TlInP2 [R3m], -1% biaxial strain in the (11-20) plane
functional: r²SCAN
volume: 26.3 Å³ per atom

CdCl6Mo [R-3m]
functional: rev-vdW-DF2
volume: 31.8 Å³ per atom

AgInPt6 [P4/mmm], -2% biaxial strain in the (110) plane
functional: r²SCAN
volume: 15.8 Å³ per atom

NiPdSn2 [P21/m]
functional: PBEsol
volume: 17.7 Å³ per atom

KO6ScZr2 [Pmm2]
functional: LAK
volume: 14.6 Å³ per atom

Hf3N4 [Fd-3m]
functional: PBEsol
volume: 13.0 Å³ per atom
expt.: Hf3N4 (I-43d): volume = 10.75 Å³/atom (diffraction)

Al2LaO12Y5 [Cm]
functional: SevenNet-0 (machine-learned potential)
volume: 13.8 Å³ per atom

MoS2Se2W [Pm]
functional: GFN1-xTB (tight binding)
volume: 18.2 Å³ per atom

HfOSe [F-43m]
functional: MACE-MPA-0 (machine-learned potential)
volume: 17.6 Å³ per atom

Cr2MgO4 [I41/amd]
functional: PET-OMat-S (machine-learned potential)
remark: doubtful
volume: 10.9 Å³ per atom
expt.: volume = 10.31 Å³/atom (diffraction)

FeLaO6Ti2 [I-42m]
functional: PBEsol
volume: 11.0 Å³ per atom

Cu2F9MnRb3 [P4/mmm]
functional: PBE+U
volume: 14.8 Å³ per atom

anti-Ruddlesden-Popper Ba4Sb2O [I4/mmm], -3% uniaxial strain along [110]
functional: PBE
volume: 36.2 Å³ per atom
expt.: unstrained Ba4Sb2O (I4/mmm): volume = 33.55 Å³/atom (diffraction)

AlC2Nb3 [P63/mmc], -1% uniaxial strain along [0001]
functional: MACE-MPA-0 (machine-learned potential)
volume: 13.6 Å³ per atom

CdS [P3m1]
functional: PBEsol
volume: 24.4 Å³ per atom
expt.: CdS (F-43m): volume = 24.81 Å³/atom (diffraction)

C2GeSi3 [Cmc21], at 8 GPa
functional: PET-MAD-S 1.6 (machine-learned potential)
volume: 12.3 Å³ per atom

CuLiS8Ti4 [F-43m], -1% uniaxial strain along [111]
functional: PET-OMAD-S (machine-learned potential)
volume: 17.4 Å³ per atom

tetragonal STl [I4/mcm], at 2 GPa
functional: PET-OMat-S (machine-learned potential)
volume: 25.8 Å³ per atom
expt.: STl (I4/mcm) at ambient pressure: volume = 25.76 Å³/atom (diffraction)

L12 AgPt3, -4.5% uniaxial strain along [001]
functional: PBE
volume: 15.9 Å³ per atom
expt.: unstrained AgPt3 (Pm-3m): volume = 14.83 Å³/atom (diffraction)

Ge2HfO6Sn [I4/m]
functional: PBEsol
volume: 12.5 Å³ per atom

rock-salt AsLa
functional: PBE
volume: 29.7 Å³ per atom
expt.: volume = 29.09 Å³/atom (diffraction)

Co2NiRuSi8 [C2/m]
functional: PBEsol
volume: 13.1 Å³ per atom

Si5Sn [P3m1], -0.5% biaxial strain in the (0001) plane
functional: PET-MAD-S 1.6 (machine-learned potential)
volume: 22.2 Å³ per atom

Ge2O6SnTi [I4mm], at 6 GPa
functional: PET-MAD-S 1.6 (machine-learned potential)
volume: 12.4 Å³ per atom

GeSi3TaTi3 [Pmm2], -2.4% biaxial strain in the (001) plane
functional: MACE-MPA-0 (machine-learned potential)
volume: 14.9 Å³ per atom

CaO6Ta2 [P42/mnm]
functional: SevenNet-0 (machine-learned potential)
volume: 13.0 Å³ per atom
expt.: CaO6Ta2 (Pnma): volume = 12.41 Å³/atom (diffraction)

AlAs4Ga3 [Pm]
functional: GFN1-xTB (tight binding)
volume: 23.4 Å³ per atom

Hg6SSe4Te [P3m1]
functional: PET-OMat-S (machine-learned potential)
volume: 31.2 Å³ per atom

Hf2N2S [P-3m1]
functional: PET-OMAD-S+D3(BJ) (machine-learned potential)
volume: 13.6 Å³ per atom

dhcp Co
functional: PBE
volume: 10.9 Å³ per atom
expt.: Co (Fm-3m): volume = 11.13 Å³/atom (diffraction)

SnBi2Te4 [I-4m2], at 4 GPa
functional: PET-OMAD-S (machine-learned potential)
volume: 31.2 Å³ per atom

rock-salt HfN, at 1.5 GPa
functional: PBEsol
volume: 11.3 Å³ per atom
expt.: HfN (Fm-3m) at ambient pressure: volume = 11.53 Å³/atom (diffraction)